Calculated properties

When MnFe2O4 (Fd-3m) is measured, the volume is 10.96 Å³/atom (diffraction). manganese ferrite (MnFe2O4) (space group F-43m) was studied in rigid-ion Morse (force field), where its volume equals 10.8 Å³/atom.